Compound, Space group, measured, Theory, Mean atomic volume [Å^3/atom]
MgZnO2, Pmn2_1, -, SevenNet-l3i5 (machine-learned potential), 12.3
Li2CuP, Cmcm, Li2CuP (P-3m1): volume 13.68 Å³/atom (diffraction), PET-OMat-S (machine-learned potential), 14.7
Ag3Sb, Pmmn, volume 19.03 Å³/atom (diffraction), PET-MAD-S 1.6 (machine-learned potential), 19.3
Rb2GdAgCl6, Fm-3m, -, PBE+U, 31.6